Simulation summary

| Crystal | Symmetry | Case | Theory | Remark | Result | lab value |
|---|---|---|---|---|---|---|
| Cu3Au-type NbIr3 | - | +2.25% biaxial strain parallel to (001), zero out-of-plane strain | DFT-PBEsol | without LO-TO splitting | highest phonon wavenumber at q = 0 (without LO–TO splitting) 153 1/cm | - |
| MgLaPd2Ge | I-4m2 | - | DFT-PBEsol | without LO-TO splitting | highest phonon wavenumber at q = 0 (without LO–TO splitting) 278 1/cm | - |
| CaMnF6 | R-3 | +1.5% biaxial strain parallel to (0001), zero out-of-plane strain | WC | - | magnetic moment 0.4 μB/atom | - |
| CdZnSSe | Cm | - | PBEsol+D3(BJ) | doubtful: it includes the strain energy of another functional's geometry | E_form -0.6 eV per atom | - |
| Nb2Ni3RhAl6 | I4mm | at 20 GPa | DFT-r2SCAN | - | volumetric strain -9.132 % | - |
| CaPt2BP | I4mm | - | DFT-HSE06 | - | computed electronic band gap 0.0 eV | - |
| CdHg2ZnS4 | I-42m | - | DFT-HSE06 | - | computed electronic band gap 1.4 eV | - |
| Li2Tl2STe3 | C2 | +0.5% isotropic strain within the (001) plane | DFT-r2SCAN | without LO-TO splitting | highest phonon wavenumber at q = 0 (without LO–TO splitting) 367 1/cm | - |
| Ta2CoAl3 | R-3m | - | DFT-PBEsol | - | E_form -0.4 eV per atom | - |
| MgLu2SiO6 | R-3 | - | r2SCAN+D3(BJ) | - | E_form -3.4 eV per atom | - |
| SO3 | Pnna | - | DFT-r2SCAN | - | V/N 8 A^3/atom | SO3 (Pna21): volume = 14.49 Å³/atom (diffraction) |
| CrMnAl | I4mm | - | DFT-PBEsol | - | compression modulus 213 GPa | - |